LDA predicts that a neutral La vacancy (5-fold site) in La2Sb (space group P4/nmm) (24-atom cell, La-rich) (remark: doubtful: it includes the strain energy of another functional's geometry) has a formation enthalpy of 2.6 eV.

HSE06 predicts that a neutral Zn-on-Al antisite (site 3 of 3) in Ba2Ag3ZnAl4 (space group P-4m2) (30-atom cell, from the pure elements) (remark: doubtful: it includes the strain energy of another functional's geometry) has a formation enthalpy of -0.1 eV.

r2SCAN+SOC predicts that a phosphorus-for-nitrogen substitution (P_N) in Hf6InN (space group R-3, no. 148) (1 in 4) has a substitution energy of 2.4 eV.

LDA predicts that a sheet of HfTe5 (space group Cm, no. 8) (1 layer) has a theoretical minimum direct energy gap of 0.502 eV. As measured, bulk HfTe5 (Cmcm) has a band gap of 0.02 eV (single crystal, Arrhenius fit of resistance).

r2SCAN predicts that a neutral N interstitial in TaWCr2 (space group P4/mmm) (32-atom cell) has a largest displacement of a host atom of 0.272 Å.

r2SCAN predicts that a neutral copper vacancy (V_Cu) in KCuS (space group P6_3/mmc, no. 194) (24-atom cell, from the pure elements) has a formation enthalpy of 0.1 eV.

HSE06 predicts that neutral antisite indium on the antimony sublattice (In_Sb) (site 4 of 4) in In5AlAs2Sb4 (space group Pmm2, no. 25) (24-atom cell, from the pure elements) (remark: doubtful: it includes the strain energy of another functional's geometry) has a formation enthalpy of 0.0 eV.

PBEsol predicts that SrZnBiH (space group P3m1, no. 156) has an E_f of -0.5 eV per atom.